First-principles data

Within GFN1-xTB (tight binding), Ga4PAs2Sb (#156) is found to have a modulus of rigidity (Hill average) of 23.80 GPa, a Hill Young's modulus E_H of 62.91 GPa, an elastic constant C11 of 88.91 GPa, an elastic constant C12 of 51.27 GPa, an elastic constant C13 of 30.77 GPa and an elastic constant C33 of 126.2 GPa.
Within MACE-MPA-0 (machine-learned potential), Ba2NdPaO6 (Fm-3m) is found to have a modulus of rigidity (Hill average) of 49.06 GPa, a Hill Young's modulus E_H of 128.7 GPa, an elastic constant C11 of 213.9 GPa, an elastic constant C12 of 64.05 GPa, an elastic constant C44 of 36.72 GPa and a ν (Hill average) of 0.312.
indium monoselenide (#58) (keeping the InS lattice) was studied in PET-OMAD-S (machine-learned potential), where its modulus of rigidity (Hill average) equals 18.59 GPa, its Hill Young's modulus E_H equals 50.23 GPa, its maximum zone-centre phonon frequency ω_max of the modelled cell equals 243.0 cm⁻¹, its ν (Hill average) equals 0.351, its longitudinal acoustic velocity (polycrystalline average) equals 3.406 km s⁻¹ and its polycrystalline transverse sound velocity equals 1.632 km s⁻¹.
Within SevenNet-0 (machine-learned potential), ScNb2VB4 (#1) (ordering with P1 symmetry, 59% of pairs unlike) is found to have a modulus of rigidity (Hill average) of 79.01 GPa, a Hill Young's modulus E_H of 209.9 GPa, a maximum zone-centre phonon frequency ω_max of the modelled cell of 675.5 cm⁻¹, a total energy with respect to the Amm2-ordered phase of -0.293 meV/atom, a ν (Hill average) of 0.328 and a longitudinal acoustic velocity (polycrystalline average) of 7.195 km s⁻¹.
Within MACE-MPA-0 (machine-learned potential), Cu2AgAl (#225) is found to have a modulus of rigidity (Hill average) of 19.12 GPa, a Hill Young's modulus E_H of 54.36 GPa, an elastic constant C11 of 116.3 GPa, an elastic constant C12 of 114.9 GPa, an elastic constant C44 of 60.56 GPa and a ν (Hill average) of 0.421.
Within PBE+D3(BJ), wurtzite zinc(II) selenide is found to have a modulus of rigidity (Hill average) of 26.54 GPa, a Hill Young's modulus E_H of 69.81 GPa, an elastic constant C11 of 100.5 GPa, an elastic constant C12 of 49.11 GPa and an elastic constant C13 of 36.82 GPa. Experimentally, ZnSe (F-43m) has a shear modulus of 29 GPa (polycrystal, 298 K) and a Young's modulus of 75.4 GPa (polycrystal, ultrasonic pulse-echo overlap).
CdHg5Se6 (#6) was studied in PET-OMat-S (machine-learned potential), where its modulus of rigidity (Hill average) equals 14.54 GPa, its Hill Young's modulus E_H equals 39.00 GPa, its ν (Hill average) equals 0.341, its longitudinal acoustic velocity (polycrystalline average) equals 2.901 km s⁻¹, its polycrystalline transverse sound velocity equals 1.424 km s⁻¹ and its Debye temperature from elastic constants equals 152.1 K.
Within SevenNet-0 (machine-learned potential), Zn2SnGeO6 (#146) is found to have a modulus of rigidity (Hill average) of 74.88 GPa, a Hill Young's modulus E_H of 197.7 GPa, an elastic constant C11 of 312.9 GPa, an elastic constant C12 of 153.5 GPa, an elastic constant C13 of 118.6 GPa and an elastic constant C33 of 257.6 GPa.
Within MACE-MPA-0 (machine-learned potential), CaCdAsI (#25) is found to have a modulus of rigidity (Hill average) of 4.67 GPa, a Hill Young's modulus E_H of 13.16 GPa, a ν (Hill average) of 0.408, a longitudinal acoustic velocity (polycrystalline average) of 2.801 km s⁻¹, a polycrystalline transverse sound velocity of 1.105 km s⁻¹ and a Debye temperature from elastic constants of 110.5 K.
SnGeSi4N8 (#6) was studied in MACE-MPA-0 (machine-learned potential), where its modulus of rigidity (Hill average) equals 76.21 GPa, its Hill Young's modulus E_H equals 200.7 GPa, its ν (Hill average) equals 0.317, its empirically estimated Vickers hardness equals 11.51 GPa, its longitudinal acoustic velocity (polycrystalline average) equals 8.284 km s⁻¹ and its polycrystalline transverse sound velocity equals 4.289 km s⁻¹.
Within MACE-MPA-0 (machine-learned potential), YInN2 (#123) is found to have a modulus of rigidity (Hill average) of 91.49 GPa, a Hill Young's modulus E_H of 227.7 GPa, an elastic constant C11 of 304.4 GPa, an elastic constant C12 of 67.95 GPa, an elastic constant C13 of 88.41 GPa and an elastic constant C33 of 240.2 GPa.
HgZnSeTe (#160) was studied in LDA (remark: doubtful), where its modulus of rigidity (Hill average) equals 19.66 GPa, its Hill Young's modulus E_H equals 52.82 GPa, its elastic constant C11 equals 86.92 GPa, its elastic constant C12 equals 43.07 GPa, its elastic constant C13 equals 37.46 GPa and its elastic constant C33 equals 96.57 GPa.
Within MACE-MPA-0 (machine-learned potential), 2H-gallium(III) phosphide is found to have a modulus of rigidity (Hill average) of 42.13 GPa, a Hill Young's modulus E_H of 107.7 GPa, an elastic constant C11 of 134.2 GPa, an elastic constant C12 of 55.74 GPa, an elastic constant C13 of 41.75 GPa and an elastic constant C33 of 186.4 GPa. As measured, GaP (F-43m) has a shear modulus of 55.3 GPa (isotropic average of measured elastic constants). As measured, GaP (zincblende, F-43m) has a Young's modulus of 142.9 GPa (isotropic polycrystal average).
BeZn4S5 (#119) was studied in PET-OMAD-S (machine-learned potential), where its modulus of rigidity (Hill average) equals 38.19 GPa, its Hill Young's modulus E_H equals 98.69 GPa, its elastic constant C11 equals 137.3 GPa, its elastic constant C12 equals 34.15 GPa, its elastic constant C13 equals 63.42 GPa and its elastic constant C33 equals 115.3 GPa.
bcc ruthenium metal was studied in SevenNet-l3i5 (machine-learned potential) (remark: doubtful: the cell is unstable against strain in DFT), where its modulus of rigidity (Hill average) equals 43.46 GPa, its Hill Young's modulus E_H equals 123.8 GPa, its elastic constant C11 equals 276.0 GPa, its elastic constant C12 equals 273.7 GPa, its elastic constant C44 equals 139.2 GPa and its ν (Hill average) equals 0.425. When Ru (P63/mmc) is measured, the shear modulus is 172.7 GPa and the Young's modulus is 412 GPa. When Ru (hcp, P63/mmc) is measured, the Poisson's ratio is 0.251.
rhombohedral graphite (C) (R-3m) (started as R-3m (form 1)) was studied in GFN1-xTB (tight binding), where its modulus of rigidity (Hill average) equals 110.5 GPa, its Hill Young's modulus E_H equals 275.3 GPa, its energy relative to the P63/mmc phase equals 0.37 meV/atom and its ν (Hill average) equals 0.246. In experiments on C (diamond, Fd-3m), the shear modulus is 535.7 GPa, the Young's modulus is 1000 GPa (298 K) and the Poisson's ratio is 0.07 (298 K).
Within MACE-MPA-0 (machine-learned potential), IrNi3GeSi3 (Pm) is found to have a modulus of rigidity (Hill average) of 73.07 GPa and a Hill Young's modulus E_H of 190.6 GPa.
Hf2Si2SeS (#99) was studied in PBE (remark: doubtful), where its modulus of rigidity (Hill average) equals 75.60 GPa, its Hill Young's modulus E_H equals 184.9 GPa, its elastic constant C11 equals 245.7 GPa, its elastic constant C12 equals 69.57 GPa, its elastic constant C13 equals 82.28 GPa and its elastic constant C33 equals 111.2 GPa.
Within PET-MAD-S 1.6 (machine-learned potential), HfTa3Si4 (#6) is found to have a modulus of rigidity (Hill average) of 111.2 GPa and a Hill Young's modulus E_H of 279.0 GPa.
Within MACE-MPA-0 (machine-learned potential), rock-salt mercuric telluride (#225) (initially in the B1 phase) is found to have a modulus of rigidity (Hill average) of 13.94 GPa, a Hill Young's modulus E_H of 37.90 GPa, an elastic constant C11 of 67.98 GPa, an elastic constant C12 of 33.54 GPa, an elastic constant C44 of 12.10 GPa and an energy relative to the P3121 phase of 0.00 meV/atom. Experimentally, HgTe (F-43m) has a shear modulus of 14.7 GPa and a Young's modulus of 39.4 GPa (290 K, Hill average from single-crystal stiffnesses).
Within PBE, magnesia (#225) is found to have a modulus of rigidity (Hill average) of 118.8 GPa, a Hill Young's modulus E_H of 279.7 GPa, an elastic constant C11 of 260.8 GPa, an elastic constant C12 of 86.45 GPa and an elastic constant C44 of 146.1 GPa. In experiments on it, the shear modulus is 131 GPa, the Young's modulus is 332 GPa (polycrystal), the C11 is 286 GPa (periclase, single crystal, 298 K), the C12 is 95 GPa (cubic, single crystal, 298 K) and the C44 is 156.1 GPa (single crystal, 298 K, adiabatic).
Within PBEsol, diamond-cubic germanium is found to have a modulus of rigidity (Hill average) of 47.46 GPa, a Hill Young's modulus E_H of 115.6 GPa, a relative energy ΔE vs. the lonsdaleite-type polymorph of -17.17 meV/atom, a ν (Hill average) of 0.218, an empirically estimated Vickers hardness of 7.166 GPa and a longitudinal acoustic velocity (polycrystalline average) of 5.011 km s⁻¹. Experimentally, it has a shear modulus of 53 GPa, a Young's modulus of 132 GPa, a Poisson's ratio of 0.28, a Knoop hardness of 7.65 GPa and a longitudinal speed of sound of 5.41 km/s.
Sc5InN6 (P4/mmm) was studied in PET-OMat-S+D3(BJ) (machine-learned potential), where its modulus of rigidity (Hill average) equals 141.9 GPa, its Hill Young's modulus E_H equals 343.4 GPa, its elastic constant C11 equals 405.7 GPa, its elastic constant C12 equals 85.70 GPa, its elastic constant C13 equals 108.6 GPa and its elastic constant C33 equals 359.6 GPa.
In2GaAlO6 (P-6m2) was studied in PBEsol, where its modulus of rigidity (Hill average) equals 83.02 GPa, its Hill Young's modulus E_H equals 217.6 GPa, its elastic constant C11 equals 288.6 GPa, its elastic constant C12 equals 153.1 GPa and its elastic constant C13 equals 135.6 GPa.